DFT results

As measured, In0.5Ga0.5N (alloy, wurtzite, P63mc) has a band gap of 1.75 eV (film, 295 K, optical absorption). With DD-RSH-CAM, we obtain for InGaN2 in P-4m2 a theoretical widest gap near the Fermi level of 1.463 eV and a theoretical gap between filled and empty levels of 1.463 eV.
Calculations on Pb2AlTaO6 in R-3, No. 148 with DD-r²SCANH yield a theoretical widest gap near the Fermi level of 4.284 eV and a theoretical gap between filled and empty levels of 4.284 eV.